Simulation summary

Compound  Symmetry  System  Method  Remark  Result  measured
GeNiPtSi  Pm  pressurized to 10 GPa  SCAN  -  density of states within about 0.2 eV of the Fermi energy 0.296 states/eV per atom  -
C2SiTi  P6_3mc  -  DFT (PBE)  -  conduction-band effective mass 0.69 m_e  -
BeHgTe4Zn2  C2  biaxial ε∥ = +2.4%, (001) plane  DFT (PBEsol)  -  V/N 28.8 A^3/atom  -
Al4GeO8  C2/m  -  revPBE+D3  -  E_f -2.70 eV atom⁻¹  -
Ba2FeNbO6  Amm2  spins alternating (001) planes  DFT (PBEsol)  -  net spin moment 0.00 Bohr magnetons per atom  -
GaIn3P4  Pmmm  pressurized to 4.5 GPa  LAK  -  calculated band gap Eg 0.00 eV  In0.75Ga0.25P (P63mc): band gap = 1.6 eV (nanostructure, 10 K, photoluminescence assigned to band-to-band emission)
NbTaAl6  C2/m  +2% biaxial strain in the (001) plane  DFT (PBE)  -  density of states within about 0.2 eV of the Fermi energy 0.151 states/eV per atom; elastic strain energy 10.41 meV atom⁻¹; mean in-plane stress σ∥ (positive = tensile) 5.119 GPa  -
Na3LiBrCl3  Ima2  -  HSE06@PBE  -  calculated band gap Eg 5.45 eV  -
SrZn2As2  P-3m1  -  DFT (PBEsol)  -  E_f -0.65 eV atom⁻¹  -
C2Cs2Pt  P-3m1  -  DFT (r2SCAN)  without LO-TO splitting  ω_max(Γ) 1829 cm^-1  highest zone-centre phonon = 1835 cm⁻¹ (powder, Raman)
ErNi9P5  P6_3/mmc  -  DFT (PBE)  -  lattice parameter a 6.477 Å; c-axis length 10.58 Å  -
FeNbO6Pb2  Fm-3m  magnetic moments reversed on every other (001) plane  DFT (PBEsol)  -  V/N 11.8 A^3/atom  -
InGaTe2  P-6m2  -  HSE06@PBE  -  calculated lowest direct band-gap energy E_dir 0.750 eV  -
LiBiO3  R-3c  -  SevenNet-0 (machine-learned potential)  -  stiffness matrix element C44 59.06 GPa  -
Cd2S8SeTeZn8  Pm  uniaxial strain ε = -0.75% along [100]  HSE06@PBE  -  calculated lowest direct band-gap energy E_dir 1.593 eV  -
CrMoO7Sr3  I4mm  -  PBE+U  -  net spin moment 0.00 Bohr magnetons per atom  -
β-N4Si3  -  starting from the P63/m structure  DFT (PBEsol)  -  static relative permittivity 8.3  static permittivity = 7.9 (ceramic, hot-pressed, at 10 GHz)
PtS4Sn  P-3m1  -  PBE+D3(BJ)  -  stiffness matrix element C13 23.12 GPa; stiffness matrix element C33 30.76 GPa; stiffness matrix element C44 16.72 GPa; Poisson's ratio (Voigt–Reuss–Hill average) 0.237  -
cubic O3SrTi  -  biaxial ε∥ = -3%, (001) plane  rigid-ion Morse (force field)  -  elastic strain energy 19.28 meV atom⁻¹; mean in-plane stress σ∥ (positive = tensile) -8.973 GPa  -
Pt3Se8Ta2  Pbam  biaxial ε∥ = -3%, (001) plane  SevenNet-0+D3(BJ) (machine-learned potential)  -  elastic strain energy 11.88 meV atom⁻¹; mean in-plane stress σ∥ (positive = tensile) -3.213 GPa  -
Mo2N3W  C2/m  C2/m-type order, 50% pairs of dissimilar atoms  DFT (r2SCAN)  -  lattice parameter a 12.45 Å; b 2.846 Å; c-axis length 7.556 Å; D_calc 11.52 g/cm3; mean NN distance 2.169 Å; angle β between the conventional lattice vectors a and c 115.9 degrees  -
HfO8Ti3  Cm  biaxial ε∥ = +2.4%, (001) plane  GFN1-xTB (tight binding)  -  calculated band gap Eg 1.89 eV  -
NbS4Ti  P-6m2  -  DFT (r2SCAN)  -  density of states within about 0.2 eV of the Fermi energy 0.465 states/eV per atom  -
Hf3O8Ti  P2/m  biaxial ε∥ = -0.5%, (100) plane  MACE-MPA-0 (machine-learned potential)  -  V/N 12.2 A^3/atom  -
Ga2S2Se  P-3m1  -  PBE+D3(BJ)  doubtful  shortest Se–neighbor distance in the first coordination shell 2.313 Å; longest Se–neighbour distance in the first coordination sphere 2.313 Å  -
Se4TiZr  -  2D sheet, -0.8% in-plane biaxial strain  PBE+SOC  -  calculated band gap Eg 0.00 eV  -
Ba3O12PbSn4  Pmm2  -  DFT (PBEsol)  -  E_f -2.10 eV atom⁻¹  -
Mn2Fe3Co3  Pmm2  -  MACE-MPA-0 (machine-learned potential)  -  Hill shear modulus 64.76 GPa; VRH-averaged elastic modulus E 167.6 GPa; Poisson's ratio (Voigt–Reuss–Hill average) 0.294; polycrystalline longitudinal sound velocity 5.076 km/s; transverse wave speed cT in a polycrystalline solid 2.743 km/s; θD from elastic constants 410.4 K  -
CuS3Ta  Pnma  biaxial ε∥ = -2%, (001) plane  DFT (PBEsol)  -  longest Ta–neighbour distance in the first coordination sphere 2.737 Å; perpendicular strain ε⊥ along the (001) normal 1.778 %  -
Bi2FeO6Ru  P4/mmm  -  optB88-vdW  -  density of states within about 0.2 eV of the Fermi energy 0.464 states/eV per atom; spin polarization P close to the Fermi level -51.75 %; maximum local spin moment 3.310 Bohr magnetons  -
hexagonal Na3Sb  P63/mmc  -0.8% biaxial strain in the (0001) plane  DFT (PBE)  -  lowest Γ-point phonon frequency excluding acoustic modes (imaginary reported as negative) 52.04 cm^-1  -
wurtzite InN  -  -  DFT (PBE)  -  V/N 16.1 A^3/atom  volume = 15.39 Å³/atom (diffraction)